| formula | space group | case | experimental value | theory | remark | result |
|---|---|---|---|---|---|---|
| ordered ZnS0.2Se0.8 | I-4m2, #119 | - | ZnS0.2Se0.8 (P63mc): band gap = 2.84 eV (nanostructure, UV-vis absorption edge) | DFT-HSE06 | - | calculated min. direct gap 2.645 eV |
| cadmium tin phosphide | R3m, #160 | ε = +1.5% along [0001], all other strain components zero | - | DFT-PBE | - | N(E) within ~0.2 eV of EF 0.157 states/eV per atom; mean Fermi speed 3.167 10⁵ m/s; strain energy 1.699 meV atom⁻¹; stress along the uniaxial loading direction (positive for tension) 1.300 GPa |
| Nb2CAs MAX phase | P63/mmc | +1.2% biaxial strain in the (0001) plane | - | DFT-PBEsol | - | atomic volume 14.2 A^3/atom |
| rock-salt PbSe | Fm-3m | at 0.5 GPa | PbSe (Fm-3m) at ambient pressure: volume = 28.45 Å³/atom (120 K, diffraction) | DFT-PBE | - | atomic volume 29.6 A^3/atom |
| beta-tridymite silicon dioxide | - | (0001) biaxial strain, ε = -1.2% | unstrained SiO2 (P63/mmc): volume = 15.23 Å³/atom (diffraction) | non-SCC DFTB (tight binding) | - | atomic volume 16.0 A^3/atom |
| AgGeAs | P4_2/mmc, #131 | - | - | DFT-PBEsol | without LO-TO splitting | highest optical phonon frequency at Γ 281 cm^-1 |
| WS3 | P6/mmm | - | - | vdW-DF-C09 | doubtful: it includes the strain energy of another functional's geometry | energy difference ΔE with respect to the P4/nmm phase -6.79 meV atom⁻¹ |
| Cu2NiNb | F-43m, #216 | - | - | PET-OMat-S (machine-learned potential) | without LO-TO splitting | highest optical phonon frequency at Γ 233 cm^-1 |
| niobium phosphide | I4_1md, #109 | (100) biaxial strain, ε = -4.5% | - | DFT (LDA) | - | atomic volume 14.6 A^3/atom |
| FeCd13 | C2/m | -3% uniaxial strain along [010] | - | DFT-PBEsol | doubtful | strain energy 2.083 meV atom⁻¹ |
| Ca2ScMnBi4 | P-4m2 | - | - | PET-OMat-S (machine-learned potential) | without LO-TO splitting | highest optical phonon frequency at Γ 209 cm^-1 |
| CoNiSi4 | P4/mmm | -2.4% uniaxial strain along [100] | - | PET-OMAD-S (machine-learned potential) | - | strain energy 4.863 meV atom⁻¹; stress along the uniaxial loading direction (positive for tension) -5.025 GPa |
| Ta3S4 | C2/m, #12 | uniaxially strained by -1% along [100] | - | DFT-PBE | - | lattice constant a 13.45 Å; unit cell dimension b 3.252 Å; cell parameter along the c axis 6.094 Å; D_calc 9.130 g/cm^3; mean distance to the closest neighbouring atom 2.480 Å; shortest center-to-vertex distance in the Ta coordination polyhedron 2.458 Å |
| TiTaAg2 | P2/m | - | - | DFT (LDA) | - | atomic volume 16.2 A^3/atom |
| ordered Mg0.5Zn0.5Al2O4 | F-43m, #216 | - | - | SevenNet-0+D3(BJ) (machine-learned potential) | - | atomic volume 9.5 A^3/atom |
| magnesium cobaltite | Pmmn, #59 | (100) biaxial strain, ε = -3.6% | - | DFT-r2SCAN | - | first-shell Mg bond distance (max.) 2.130 Å; strain perpendicular to the (100) plane 1.965 % |
| Au2Sc | Fd-3m, #227 | - | - | SevenNet-l3i5 (machine-learned potential) | - | minimum optical phonon frequency ω_min at the Γ point (imaginary modes negative) -59.40 cm^-1 |
| Fe2PF | R-3m, #166 | - | - | DFT-PBEsol | doubtful: the cell's symmetry or starting geometry may have kept it from a lower structure | D_calc 5.621 g/cm^3; mean distance to the closest neighbouring atom 2.224 Å; lattice constant a 3.320 Å; cell parameter along the c axis 15.01 Å; average of the 6 shortest interatomic distances from the Fe site 2.301 Å |
| HfVO4 | Pc | -2% biaxial strain in the (001) plane | - | PET-OMat-S (machine-learned potential) | - | atomic volume 10.7 A^3/atom |
| AuSbBiCl | P3m1, #156 | - | - | PBE+D3(BJ) | - | formation energy from the elements 0.01 eV per atom |
| WSSe | - | freestanding sheet, in-plane εxx = εyy = -1.6% | - | PBE0@PBE | - | calculated E_gap 2.92 eV |
| SrPbZrSnO6 | I-4 | - | - | vdW-DF-C09 | doubtful: it includes the strain energy of another functional's geometry | formation energy from the elements -2.63 eV per atom |
| W3ZrSi8 | Cm, #8 | - | - | SevenNet-l3i5 (machine-learned potential) | doubtful: it relaxed to a cell whose proportions differ from the given one's by over 8% | atomic volume 14.7 A^3/atom |
| Ga3AsSb2 | Imm2, #44 | (001) biaxial strain, ε = +1.6% | - | DFT-PBEsol | - | atomic volume 27.1 A^3/atom |
| ordered AlTe0.25Se0.25S0.5 | P3m1, #156 | at 6 GPa | - | rVV10 | - | atomic volume 22.4 A^3/atom |
| bismuth | P4/nmm, #129 | at 4.5 GPa | Bi (phase not stated) at ambient pressure: highest zone-centre phonon = 97 cm⁻¹ (single crystal, A1g mode, Raman spectroscopy) | DFT-PBE | without LO-TO splitting | highest optical phonon frequency at Γ 80 cm^-1 |
| lithium bismuthate | R-3c, #167 | (0001) biaxial strain, ε = -1% | - | MACE-MPA-0 (machine-learned potential) | - | atomic volume 12.4 A^3/atom |
| tin(IV) sulfide | - | freestanding sheet, in-plane εxx = εyy = +3% | - | HSE06@PBE | - | valence band maximum below the vacuum level 7.55 eV |
| MnTl2KF6 | P-1, #2 | - | - | DFT-r2SCAN | - | net spin moment 0.40 μ_B/atom |
| γ-GaSe | R3m | - | band gap = 2.1 eV (Photoluminescence) | DFT-PBE | - | calculated min. direct gap 0.808 eV |
| TiSSe | - | freestanding sheet, uniaxial strain εyy = -1.5%, y in-plane and ⊥ shortest lattice vector | - | DFT-PBEsol | - | calculated E_gap 0.00 eV |
| GeSi13 | R3m, #160 | (0001) biaxial strain, ε = -2% | - | optB88-vdW | - | calculated min. direct gap 1.757 eV |